{"compound": "monoclinic Ca₃CdZn₂N₂As₂", "space_group": "No. 6", "method": "r2SCAN meta-GGA", "average volume per atom [Å3/atom]": 18.9}
{"compound": "rutile TaO2", "space_group": "P42/mnm", "system": "+1.5% uniaxial strain along [100]", "method": "PET-MAD-S 1.6 (machine-learned potential)", "average volume per atom [Å3/atom]": 11.7, "lab value": "unstrained TaO2 (I41/a): volume 11.31 Å³/atom (diffraction)"}
{"compound": "cubic Hf₄GaSe₈", "space_group": "No. 216", "method": "MS1", "average volume per atom [Å3/atom]": 24.1}
{"compound": "α-nitrogen (N)", "system": "P = 2 GPa", "method": "PET-MAD-S 1.6+D3(BJ) (machine-learned potential)", "average volume per atom [Å3/atom]": 16.5}
{"compound": "monoclinic RePtS₂Se₂", "space_group": "No. 6", "method": "rev-vdW-DF2", "average volume per atom [Å3/atom]": 19.5}
{"compound": "orthorhombic CdMgSe₂", "space_group": "No. 36", "method": "CHGNet 0.3.0 (machine-learned potential)", "average volume per atom [Å3/atom]": 26.4}
{"compound": "trigonal Ge₆SSe₄Te", "space_group": "No. 156", "method": "rSCAN", "average volume per atom [Å3/atom]": 23.8}
{"compound": "C1b NiMnSb", "system": "+2.25% (001) biaxial strain", "method": "GGA-PBEsol", "average volume per atom [Å3/atom]": 16.8, "lab value": "unstrained NiMnSb (F-43m): volume 17.29 Å³/atom (diffraction)"}
{"compound": "rhombohedral RuNi₃Ti₃Al", "space_group": "No. 160", "method": "SevenNet-0 (machine-learned potential)", "average volume per atom [Å3/atom]": 13.6}
{"compound": "Y2Ni2CGe2", "space_group": "C2/m", "method": "BEEF-vdW", "average volume per atom [Å3/atom]": 16.5}
{"compound": "hexagonal Zr₃Pd₂NiAl₃", "space_group": "No. 189", "system": "under uniaxial strain of +0.5% in the [112̄0] direction", "method": "SevenNet-0 (machine-learned potential)", "remark": "doubtful: it relaxed to a cell whose proportions differ from the given one's by over 8%", "average volume per atom [Å3/atom]": 17.4}
{"compound": "orthorhombic Ba₂CuO₃", "space_group": "No. 71", "system": "under uniaxial strain of +1.2% in the [010] direction", "method": "GGA-PBEsol", "average volume per atom [Å3/atom]": 16.6}
{"compound": "trigonal K₂Li₄UO₆", "space_group": "No. 164", "method": "GGA-PBEsol", "average volume per atom [Å3/atom]": 13.5, "lab value": "volume 13.64 Å³/atom (diffraction)"}
{"compound": "cubic Ta₇Ni", "space_group": "No. 229", "method": "r2SCAN meta-GGA", "average volume per atom [Å3/atom]": 17.2}
{"compound": "triclinic C₄Cl₄S₃", "space_group": "No. 2", "system": "+0.75% (001) biaxial strain", "method": "rVV10", "average volume per atom [Å3/atom]": 20.5, "lab value": "unstrained C4Cl4S3 (P-1): volume 21.18 Å³/atom (180 K, diffraction)"}
{"compound": "monoclinic NaAuTe₂", "space_group": "No. 12", "system": "+1% (001) biaxial strain", "method": "GGA-PBEsol", "average volume per atom [Å3/atom]": 31.5}
{"compound": "orthorhombic SnPb₃Se₂Te₂", "space_group": "No. 65", "method": "MACE-MPA-0 (machine-learned potential)", "average volume per atom [Å3/atom]": 32.3}
{"compound": "orthorhombic Cu₂CoSnS₄", "space_group": "No. 42", "method": "GGA-PBEsol", "average volume per atom [Å3/atom]": 18.6, "lab value": "Cu2CoSnS4 (I-42m): volume 19.63 Å³/atom (diffraction)"}
{"compound": "rhombohedral IrCu₅", "space_group": "No. 155", "system": "-0.75% (101̄0) biaxial strain", "method": "HSE12s", "average volume per atom [Å3/atom]": 12.4}
{"compound": "T′-phase La₂CuO₄", "method": "r2SCAN meta-GGA", "average volume per atom [Å3/atom]": 14.3, "lab value": "La2CuO4 (Cmce): volume 13.58 Å³/atom (diffraction)"}
{"compound": "monoclinic C₄F₁₂O₅Sb₂", "space_group": "No. 15", "method": "HSE06+D3(BJ)", "average volume per atom [Å3/atom]": 14.6, "lab value": "volume 14.76 Å³/atom (diffraction)"}
{"compound": "Ta5W3", "space_group": "P4/mmm", "method": "r2SCAN meta-GGA", "average volume per atom [Å3/atom]": 17.2}
{"compound": "tetragonal YNbSe₄", "space_group": "No. 88", "system": "P = 2 GPa", "method": "HSE06 hybrid DFT", "average volume per atom [Å3/atom]": 25.4}
{"compound": "rhombohedral RbErS₂", "space_group": "No. 166", "system": "under uniaxial strain of -2% in the [11̄00] direction", "method": "SevenNet-0 (machine-learned potential)", "average volume per atom [Å3/atom]": 27.0, "lab value": "unstrained RbErS2 (R-3m): volume 26.67 Å³/atom (293 K, diffraction)"}